[r2SCAN meta-GGA] AgPdO₂ [P2/m], neutral vacant Pd site (VPd) (4-fold site), 24-atom supercell, referenced to the pure elements: formation enthalpy = 2.9 eV
[PBEsol+DMFT] Cr3Si-type PtMo₃: largest lasting magnetic moment of any d shell in the paramagnetic regime = 0.138 Bohr magnetons, max. instantaneous d moment = 1.780 Bohr magnetons
[r²SCAN+SOC] BiWSc₂O₈ [Cmmm], neutral Bi-on-Sc antisite defect (BiSc), 24-atom supercell, referenced to the pure elements: formation enthalpy = 7.7 eV
[SCAN+rVV10] CrV₃Se₈ [R-3m]: electronic DOS in a window of about ±0.4 eV centered on the Fermi energy = 0.493 states/eV per atom, spin polarization near EF = 74.60 %, maximum spin magnetic moment on a single atom = 2.906 Bohr magnetons
[TASK] (110) Ru₃NbGe₂ surface [P4/mmm], 10.6 Å thick film: electronic DOS in a window of about ±0.2 eV centered on the Fermi energy = 0.366 states/eV per atom
[DFT (PBEsol)] (100) CuYOSe surface [P4/nmm], 3.8 Å thick film: valence band maximum below the vacuum level = 4.1 eV
[DFT (PBEsol)] Ta2Mo [C2/m], (100) surface, 8.0 Å film: surface energy σ = 3.2 J m-2
[HSE06 hybrid DFT] (101) scheelite-type VYO₄ surface, 4.6 Å thick film: valence band maximum below the vacuum level = 7.9 eV
[r2SCAN meta-GGA] PtPdNi2 [R-3m], (11-20) surface, 4.0 Å film: electronic DOS in a window of about ±0.2 eV centered on the Fermi energy = 0.944 states/eV per atom, spin polarization near EF = -59.68 %, maximum spin magnetic moment on a single atom = 1.020 Bohr magnetons
[r2SCAN meta-GGA] (110) Nb₃Ti₃Zr surface [P2₁/m], 7.7 Å thick film: mean distance to the closest neighbouring atom = 2.664 Å, height difference between the highest and lowest nuclei in the film = 6.860 Å, min. internuclear distance = 2.461 Å
[HSE06 hybrid DFT] Al₁₅SiP₁₂As₄ [Imm2] (remark: doubtful): maximum spin magnetic moment on a single atom = 0.000 Bohr magnetons
[HSE06 hybrid DFT] CoLiPO₄ [C2/c], neutral Co-on-Li antisite defect (CoLi), 42-atom simulation cell (remark: doubtful): theoretical width of the largest electronic gap close to EF = 1.406 eV; vs experimental value: undoped CoLiPO4 (Pnma): optical gap = 4.6 eV (powder, main absorption edge in diffuse reflectance)
[r2SCAN meta-GGA] Zn₄Ti₃Hf [P4/mmm], neutral Hf-on-Ti antisite defect (HfTi) (site 1 of 2), 32-atom supercell, referenced to the pure elements: formation enthalpy = 0.1 eV
[HISS] PtYCa₂Sr [P2/m]: electronic DOS in a window of about ±0.4 eV centered on the Fermi energy = 0.662 states/eV per atom
[DFT (PBEsol)] WMoTi₂Ge₄Si₄ [C222]: electronic DOS in a window of about ±0.4 eV centered on the Fermi energy = 0.408 states/eV per atom, G_VRH = 108.8 GPa, E_Hill = 268.0 GPa, maximum zone-centre phonon frequency ω_max of the modelled cell = 395.5 cm-1, TiWGe₂Si₂–TiMoGe₂Si₂ mixing energy (F222 endmembers as reference) = -0.268 meV per atom, ν_VRH = 0.232
[DFT-LDA] BaBrI [P-62m]: hole effective mass (harmonic mean over directions) = 0.701 m₀
[CAM-B3LYP] LiCa2NSe [P4/mmm]: theoretical width of the largest electronic gap close to EF = 4.753 eV, theoretical energy gap between occupied and unoccupied states = 4.753 eV
[HISS] BiBa₄P [P4/mmm]: electronic DOS in a window of about ±0.4 eV centered on the Fermi energy = 0.476 states/eV per atom
[DFT (PBEsol)] SnSc₂O₂ [I4/mmm]: electronic DOS in a window of about ±0.4 eV centered on the Fermi energy = 0.164 states/eV per atom
[evGW0@r²SCAN] Ba2SiTe4 [P21/m]: theoretical width of the largest electronic gap close to EF = 2.322 eV, theoretical energy gap between occupied and unoccupied states = 2.322 eV
[rev-vdW-DF2] Pd6SnTe2 [Cm], Ga substituting for Sn, 1 in 4 (remark: doubtful: it includes the strain energy of another functional's geometry): ΔE_sub = -0.4 eV
[r2SCAN meta-GGA] (11-20) TlLuS₂ surface [R-3m], 7.7 Å thick film: conduction band minimum below the vacuum level = 3.0 eV
[r²SCAN+rVV10+SOC] VMo₂ZrS₈ [Pmm2], Te substitutional on S (Te(S)) (next to 2 Mo and 1 V), 1/16 substitution: ΔE_sub = 0.9 eV
[DFT (PBEsol)] Y₃AsTe₂ [P-3m1]: electronic DOS in a window of about ±0.4 eV centered on the Fermi energy = 0.472 states/eV per atom
[r²SCAN-L] (001) MoAl₂O₆ surface [P4₂/mnm], 4.3 Å thick film: conduction band minimum below the vacuum level = 3.9 eV
[DFT-LDA] Cr4N [Fdd2], (010) surface, 9.2 Å film: electronic DOS in a window of about ±0.2 eV centered on the Fermi energy = 1.027 states/eV per atom
[r²SCAN+SOC] PdPt₂Ta [Pmmn]: electronic DOS in a window of about ±0.4 eV centered on the Fermi energy = 0.440 states/eV per atom
[DFT-LDA] PtS₂Cl₂ [C2/m] (remark: doubtful): hole effective mass (harmonic mean over directions) = 0.457 m₀
[WC] SnCuBa [P6₃/mmc], neutral vacant Ba site (VBa), 24-atom simulation cell: electronic DOS in a window of about ±0.4 eV centered on the Fermi energy = 0.791 states/eV per atom
[r2SCAN meta-GGA] TaZrHf₂Si₂ [Fmm2]: lattice parameter along the a axis = 5.181 Å, unit cell dimension b = 9.047 Å, unit cell dimension c = 9.207 Å
[HSE06 hybrid DFT] NiRb₃O₂ [P4₁2₁2]: theoretical width of the largest electronic gap close to EF = 2.362 eV, theoretical energy gap between occupied and unoccupied states = 2.362 eV, maximum spin magnetic moment on a single atom = 0.938 Bohr magnetons
[DFT (PBEsol)] TiHfW₂Si₂Ge₆ [C2]: electronic DOS in a window of about ±0.4 eV centered on the Fermi energy = 0.408 states/eV per atom, WTiSiGe₃–WHfSiGe₃ mixing energy (C2 endmembers as reference) = 0.421 meV per atom